Calculated properties

* tetragonal LiInO2: MACE-MPA-0 (machine-learned potential) formation energy per atom -1.85 eV atom⁻¹
* Zr2Ni in I4/mcm, #140, ε_[100] = +1.2%, uniaxial: EAM (force field) total energy per atom referenced to zero strain 0.322 meV/atom, σ (uniaxial, tension positive) 0.503 GPa
* InGaAlN3 in P3m1, #156: GGA-PBE conduction-band effective mass 0.12 m_e
* rock-salt NaF in Fm-3m, #225: PET-MAD-S 1.6+D3(BJ) (machine-learned potential) average volume per atom 11.9 Å³ per atom; vs observed: volume 12.44 Å³/atom (303 K, diffraction)
* B1 BaS: GGA-PBE G_H 24.48 GPa, E_Hill 61.47 GPa, elastic stiffness coefficient c11 90.40 GPa, elastic stiffness coefficient c12 17.62 GPa, elastic stiffness coefficient c44 18.69 GPa
* GaAlO3 in R3m, #160: GW (G₀W₀@PBE) calculated band gap 3.86 eV; vs observed: GaAlO3 (alloy, R-3c): band gap 6.45 eV (film, XPS energy-loss onset)
* TiNb2Ru3 in P4/mmm: GGA-PBEsol elastic stiffness coefficient c33 324.9 GPa, elastic stiffness coefficient c44 81.47 GPa, ν_VRH 0.360, polycrystalline longitudinal sound velocity 5.952 km s⁻¹, transverse acoustic velocity v_T in polycrystalline form 2.786 km s⁻¹, θ_D from elastic constants 378.8 K
* GaBAs2 in P-4m2, #115, biaxially strained by -1% in the (001) plane: GGA-PBE average volume per atom 18.2 Å³ per atom
* rock-salt TaC in Fm-3m: SCAN formation energy per atom -0.64 eV atom⁻¹; vs observed: formation enthalpy -143.6 kJ/mol (298 K)
* Mo in Im-3m: GGA-PBEsol maximum zone-centre vibrational frequency of the computational cell 214.7 cm-1, ν_VRH 0.306, polycrystalline longitudinal sound velocity 6.572 km s⁻¹, transverse acoustic velocity v_T in polycrystalline form 3.476 km s⁻¹, θ_D from elastic constants 465.4 K; vs observed: Poisson's ratio 0.307, longitudinal speed of sound 6.29 km/s (293 K), transverse speed of sound 3350 m/s (298 K), Debye temperature 440 K (calorimetric, enriched isotope Mo-100, ac calorimetry)
* NbSiC in P4/nmm: GGA-PBEsol (remark: without LO-TO splitting) maximum zone-center phonon frequency (no LO-TO splitting) 736 cm-1
* ZnGeN2 in R-3m, #166: PBE0@PBE calculated direct band gap 2.797 eV; vs observed: ZnGeN2 (Pna21): band gap 3.4 eV (direct)
* K2PdBr4 in P4/mmm: DFT-LDA conduction-band effective mass 0.64 m_e
* CaZn2N2 in P-3m1, #164: GGA-PBEsol mass per unit volume 5.478 g cm⁻³, mean NN distance 2.154 angstrom, unit-cell parameter a 3.423 angstrom, c 5.940 angstrom, mean N-site bond distance (CN = 4) 2.113 angstrom; vs observed: a = 3.464, c = 6.01 Å (powder X-ray diffraction)
* GaAl2As3 in P3m1: GGA-PBEsol bulk modulus 71 GPa
* IrO2 in P42/mnm: r²SCAN ρλ along the c-axis 16.12 10⁻¹⁶ Ω m²
* zinc-blende GaAs in F-43m, at 2 GPa: GGA-PBEsol unit-cell parameter a 5.612 angstrom, mass per unit volume 5.437 g cm⁻³, mean NN distance 2.430 angstrom, shortest Ga nearest-neighbour distance 2.430 angstrom, longest Ga–neighbour distance in the first coordination sphere 2.430 angstrom, (V − V_0)/V_0 -2.760 %; vs observed: GaAs (F-43m) at ambient pressure: density 5.32 g/cm³ (semi-insulating); GaAs (zincblende, F-43m) at ambient pressure: a = 5.653 Å (300 K)
* B2NP in P3m1, #156: GFN1-xTB (tight binding) lowest optical phonon frequency at Γ (imaginary shown as negative) 267.0 cm-1
* rutile SnO2, ε_[001] = -1%, uniaxial: rigid-ion Morse (force field) average volume per atom 11.9 Å³ per atom; vs observed: unstrained SnO2 (P42/mnm): volume 11.92 Å³/atom (diffraction)
* calcite-type CdCO3: DFT-LDA conduction-band effective mass 0.63 m_e
* Ga2AlSbAs2 in I-4m2, #119: rSCAN average volume per atom 24.8 Å³ per atom
* Cu3Au-type PtCu3, under an applied pressure of 4.5 GPa: PET-OMAD-S (machine-learned potential) G_H 65.53 GPa, E_Hill 176.8 GPa, elastic stiffness coefficient c11 242.4 GPa, elastic stiffness coefficient c12 170.6 GPa, elastic stiffness coefficient c44 97.99 GPa, ν_VRH 0.349
* CaCuSb in P63/mmc, #194: GGA-PBEsol formation energy per atom -0.68 eV atom⁻¹
* rock-salt BaTe in Fm-3m, #225, under an applied pressure of 1 GPa: GW (G₀W₀@PBE) calculated band gap 2.39 eV
* hcp Y in P63/mmc, #194: GGA-PBEsol average volume per atom 31.2 Å³ per atom; vs observed: volume 33.01 Å³/atom (diffraction)
* Sr2SO in P4/mmm, #123: GGA-PBE calculated band gap 2.19 eV
* Ta2Si in P-3m1, #164: GGA-PBEsol product of resistivity and electron mean free path in the ab plane 13.20 10⁻¹⁶ Ω m², ρλ along the c-axis 18.95 10⁻¹⁶ Ω m²
* cubic CdS in F-43m, #216, under an applied pressure of 2 GPa: HSE calculated direct band gap 1.947 eV; vs observed: CdS (sphalerite, F-43m) at ambient pressure: band gap 2.42 eV (298 K)
* GaP, under an applied pressure of 1.5 GPa: GGA-PBEsol (remark: without LO-TO splitting) maximum zone-center phonon frequency (no LO-TO splitting) 364 cm-1; vs observed: GaP (zincblende, F-43m) at ambient pressure: highest zone-centre phonon 365 cm⁻¹ (quoted experimental phonon frequency)
* AlIn in P4/mmm, #123: PET-MAD-S 1.6 (machine-learned potential) (remark: doubtful: it relaxed to a cell whose proportions differ from the given one's by over 8%) mixing energy relative to In and Al in the I4/mmm structure 190.7 meV/atom
* CdSe in P63/mmc: PET-OMAD-S (machine-learned potential) G_H 12.29 GPa, E_Hill 34.81 GPa, E − E_WZ 129.1 meV/atom, ν_VRH 0.416, polycrystalline longitudinal sound velocity 3.490 km s⁻¹, transverse acoustic velocity v_T in polycrystalline form 1.324 km s⁻¹; vs observed: CdSe (P63mc): shear modulus 15 GPa (polycrystal, 298 K), Young's modulus 50 GPa, Poisson's ratio 0.37, longitudinal speed of sound 3.63 km/s, transverse speed of sound 1.59 km/s
* AlBAs2 in P-4m2, #115: GGA-PBEsol mass per unit volume 4.320 g cm⁻³, mean NN distance 2.215 angstrom, average nearest-neighbor distance around Al (CN = 4) 2.407 angstrom, average nearest-neighbor distance around B (CN = 4) 2.151 angstrom